Computed values

Crystal  Space group  Case  Method  Volume [Å^3/atom]  experiment
TiSn2Se6  R-3  -  rVV10  25.6  -
trigonal As₅In₆N  P31m, no. 157  under biaxial strain of -0.5% in the (10-10) plane  CHGNet 0.3.0+D3(BJ) (machine-learned potential)  25.6  -
orthorhombic AgCd₅Pd₂  Cmmm, no. 65  -  LDA  17.1  -
MgYScIn  F-43m  -  HSE06  24.4  -
trigonal N₄V₃W  P3m1, no. 156  -  MS0  10.9  -
tetragonal CHf₂N₃Ta₂  P4mm, no. 99  -  vdW-DF3-opt2  11.2  -
hexagonal GeMoRu  P-6m2, no. 187  -  HSE12s  14.1  -
ilmenite-type LiNbO₃  R-3, no. 148  under biaxial strain of -1% in the (11-20) plane  PBEsol  10.9  unstrained LiNbO3 (R-3): volume = 11.26 Å³/atom (diffraction)
trigonal CGe₃Hf₃Sn  P3m1, no. 156  -  HISS+SOC  24.7  -
NiAs-type ScTe  P6₃/mmc, no. 194  -  PET-OMAD-S (machine-learned potential)  24.5  -
rhombohedral Rb₄Sb₂Zn  R-3m, no. 166  -  PET-OMAD-S (machine-learned potential)  45.8  -
rhombohedral As₃B₇P₂Sb₂  R3m, no. 160  under biaxial strain of +2.4% in the (11-20) plane  HSE06  14.8  -
rhombohedral PbSbSc₂  R-3m, no. 166  -  r²SCAN  26.0  -
NaLi2O3  R32  -  r2SCAN+D3(BJ)-ATM  9.9  -
InAl3N2P2  P3m1  -  MS0  16.6  -
tetragonal CsIN₃Rb  P42₁2, no. 90  -  PBEsol  27.6  -
monoclinic GeS₂Se₆Sn₃  Pm, no. 6  -  rev-vdW-DF2  25.1  -
tetragonal CSi₅Sn₂  P-42m, no. 111  -  TPSS  20.4  -
orthorhombic ClOTl  Pmmn, no. 59  -  rVV10  21.6  -
SiSe2O6  P21/c  -  r²SCAN  13.1  -
Al3Sc2Au2Zn  P-4m2  -  PBEsol  16.9  -
cubic MgO₄Zn₃  P-43m, no. 215  -  rigid-ion Morse (force field)  11.8  -
Y3AlAs4  R3m  -  WC  30.1  -
tetragonal AuIn₃Ta₄  P4/mmm, no. 123  -  optB88-vdW  19.1  -